DFT results

- Pb2AuTaO6 [Fm-3m]: PET-MAD-S 1.6 (machine-learned potential) volume 13.9 Å³/atom
- NiAsS3, nanosheet, fixed NiPS3 cell: DFT-PBE calculated band gap E_g 0.00 eV
- PtSSe, nanosheet: DFT-PBEsol (remark: doubtful) electron affinity 4.12 eV
- ZrSSe [C2/m], +1.5% uniaxial strain parallel to [010]: HSE06@PBE calculated lowest direct band-gap energy E_dir 1.378 eV
- SbGa3N2AsP [Cm]: MACE-MPA-0 (machine-learned potential) wavenumber of the lowest-lying optical phonon at the Brillouin zone centre (negative if imaginary) 47.21 cm^-1
- cubic SrHfO3 [Pm-3m], +0.8% uniaxial strain parallel to [110]: DFT-PBE volume 14.2 Å³/atom
- cubic K3Sb [Fm-3m], under an applied pressure of 2 GPa: DFT (LDA) conduction-band effective mass 0.15 m_e
- WC-type NbN [P-6m2]: DFT-PBEsol a 2.934 angstrom, cell length c 2.855 angstrom, calculated density 8.341 g/cm3, average nearest-neighbor distance ⟨d_NN⟩ 2.215 angstrom, minimum first-shell coordination distance d_min of N 2.215 angstrom, maximum distance from N to its first-shell neighbors 2.215 angstrom [experimental value: a = 2.95 Å (WC type, Nb-rich limit of homogeneity range); NbN (δ, cubic, B1 (rock-salt), Fm-3m): density = 8.47 g/cm³ (calculated from X-ray lattice constants)]
- Pt2IrNiGe4 [Pm], under an applied pressure of 1.5 GPa: RPBE calculated band gap E_g 0.00 eV
- SnSi4C5 [P3m1], under an applied pressure of 6 GPa: DFT-PBEsol volume 11.1 Å³/atom
- BaSe2 [I4/mmm]: DFT-PBEsol (remark: doubtful) ε_s 13.5
- ZrMoN2 [P-6m2], +2% (10-10) biaxial strain: SevenNet-0 (machine-learned potential) volume 11.0 Å³/atom
- Mn3Ni3BiP2 [P-6]: DFT (LDA) density of states N(E) averaged over approximately E_F ± 0.2 eV 0.762 states/eV per atom, near-E_F spin polarization -14.86 %, largest on-site spin moment 3.258 Bohr magnetons
- cubic CsO4Cl [F-43m], +3.6% biaxial strain in the (111) plane: revPBE volume 23.9 Å³/atom [experimental value: unstrained CsO4Cl (F-43m): volume = 21.01 Å³/atom (diffraction)]
- MgZnSe2 [P3m1], +1.6% biaxial strain in the (0001) plane: DFT-PBE strain energy E_s 3.460 meV per atom, average in-plane stress (σ_xx + σ_yy)/2 (tensile > 0) 1.428 GPa
- Zr2Se3Te [Cm], +1% (100) biaxial strain, out-of-plane dimension fixed: r²SCAN+D3(BJ) average nearest-neighbor distance ⟨d_NN⟩ 2.726 angstrom, minimum first-shell coordination distance d_min of Zr 2.678 angstrom, maximum distance from Zr to its first-shell neighbors 2.915 angstrom
- Bi2S3 [R-3m]: PBE+D3(BJ) (remark: without LO-TO splitting) highest-frequency Γ mode without LO–TO splitting 264 cm^-1
- GeSi2O6 [C222], +2% (010) biaxial strain: HSE06@PBE calculated lowest direct band-gap energy E_dir 6.501 eV
- In4S3Te3 [C2/m]: DFT (LDA) density of states N(E) averaged over approximately E_F ± 0.2 eV 0.159 states/eV per atom
- Hg4S3Te [P3m1]: DFT-PBEsol (remark: doubtful) formation energy per atom -0.13 eV per atom
- Co [Fm-3m], spins ferromagnetic: DFT-PBEsol electronic density of states at the Fermi level N(E_F) 1.256 states/eV per atom, mean Fermi velocity ⟨v_F⟩ 3.669 10⁵ m/s, near-E_F spin polarization -73.85 %, largest on-site spin moment 1.734 Bohr magnetons [experimental value: Co (cubic close-packed (fcc), nanocrystalline, Fm-3m): ordered moment = 1.8 μB (film, 21.6 nm, for Co, 300 K, SQUID magnetometry)]
- TiSi3O8 [Cmmm], -2.4% biaxial strain in the (100) plane, other dimensions held: DFT (LDA) conduction-band effective mass 1.62 m_e
- AgCuAl2 [Cm], +0.8% uniaxial strain parallel to [001]: vdW-DF volume 16.4 Å³/atom
- InB7N7P [Imm2]: PBE+D3(BJ) density of states N(E) averaged over approximately E_F ± 0.4 eV 0.076 states/eV per atom